We ran DFT-LDA on PbZrP₂O₈ [P3̄m1, trigonal] and found that its V/N is 14 Å³ per atom.
In the lab, CdAl2Se4 (I-4) shows a volume of 25.20 Å³/atom (diffraction). When thiogallate-type CdAl₂Se₄ is calculated with PET-OMat-S (machine-learned potential), the V/N is 27 Å³ per atom.
We ran MS2 on PbGe4 [R3m] and found that its V/N is 26 Å³ per atom.
When Mg2SeTe [P3m1] (at 6 GPa) is calculated with mBEEF, the V/N is 27 Å³ per atom.
When Na₂Mg₂PSb [P4mm, tetragonal] is calculated with PET-MAD-S 1.6 (machine-learned potential), the V/N is 24 Å³ per atom.
When BaCaN₄ [C2, monoclinic] is calculated with GGA-PBEsol, the V/N is 15 Å³ per atom.
We ran DFT-LDA on Ca2Ni [I4/mcm] and found that its V/N is 24 Å³ per atom.
We ran HSE06 hybrid DFT on Ce2N2Se [P-3m1] (-2% biaxial strain in the (0001) plane) and found that its V/N is 18 Å³ per atom.
When unstrained Li2O (Fm-3m) is measured, the volume is 8.18 Å³/atom (diffraction). When Li₂O [Fm3̄m, cubic] (under uniaxial strain of -1% in the [001] direction) is calculated with GGA-PBEsol, the V/N is 8 Å³ per atom.
When V₂Mn [I4/mmm, tetragonal] (-0.5% equibiaxial strain in (110)) is calculated with HISS, the V/N is 12 Å³ per atom.
When PbHgBr2I2 [C2/m] is calculated with LDA+U, the V/N is 33 Å³ per atom.
When Ir₃Au [R3̄m, rhombohedral] (-1% equibiaxial strain in (0001)) is calculated with GGA-PBEsol, the V/N is 15 Å³ per atom.
We ran PET-OMat-S (machine-learned potential) on Zr₄CoNi [I422, tetragonal] and found that its V/N is 18 Å³ per atom.
When InGaAl2N4 [R3m] (-2.4% biaxial strain in the (0001) plane) is calculated with GGA-PBEsol, the V/N is 11 Å³ per atom.
We ran GGA-PBEsol on BaRhGe₃ [I4mm, tetragonal] and found that its V/N is 21 Å³ per atom.
When Hf₃NbAl₂C₂ [P3m1, trigonal] is calculated with r2SCAN meta-GGA, the V/N is 16 Å³ per atom.